Computed values

compound; symmetry; system; method; remark; result; measured
orthorhombic Re₂ZrHfSi₂; #38; -; PBE; -; density of states within about 0.4 eV of the Fermi level 0.262 states/eV per atom; -
monoclinic Mo₂WGeSi₅; #8; -; MACE-MPA-0 (machine-learned potential); -; "shear modulus (Hill average) 175.1 GPa; Young's modulus (Hill average) 425.7 GPa; Poisson's ratio (Hill average) 0.216; longitudinal speed of sound in a polycrystal 7.838 km/s; transverse speed of sound in a polycrystal 4.719 km/s; elastic Debye temperature 647.5 K"; -
hexagonal AlB₅N₆; #189; -; HSE06; -; calculated smallest direct gap 4.774 eV; -
monoclinic Sn₃Ge₃N₈; #6; -; PBEsol; -; "shortest distance from Sn to its first shell of neighbours 1.994 Å; longest distance from Sn to its first shell of neighbours 2.084 Å"; -
hexagonal dilithium peroxide; -; +1% uniaxial strain along [11-20], other dimensions held; PBEsol; -; "mean distance to the nearest neighbour 1.787 Å; shortest distance from O to its first shell of neighbours 1.532 Å; longest distance from O to its first shell of neighbours 1.532 Å"; -
BaSr2Ti3O9; Cmmm; -; BLYP; -; mean electron effective mass 0.57 electron masses; -
orthorhombic nickel monogermanide; -; -0.75% biaxial strain in the (001) plane; PET-OMAD-S (machine-learned potential); -; volume 13.0 Å³ per atom; unstrained NiGe (Pnma): volume 13.40 Å³/atom (diffraction)
monoclinic NbTaSe₅; #10; -; MACE-MPA-0 (machine-learned potential); without LO-TO splitting; highest zone-center phonon frequency 230 cm⁻¹; -
rhombohedral Al₂Ga₂PAs₃; #160; -; HSE06; -; calculated band gap 1.80 eV; -
In2AlAs3; P3m1; -; r2SCAN0; -; calculated smallest direct gap 1.867 eV; -
tetragonal TiAg₄Se₂S₂; #113; -; LDA; -; calculated smallest direct gap 1.222 eV; -
tetragonal GeZrN₂; #123; -; PET-OMat-S (machine-learned potential); -; "elastic constant C44 48.30 GPa; Poisson's ratio (Hill average) 0.306; longitudinal speed of sound in a polycrystal 6.623 km/s; transverse speed of sound in a polycrystal 3.500 km/s; elastic Debye temperature 505.3 K"; -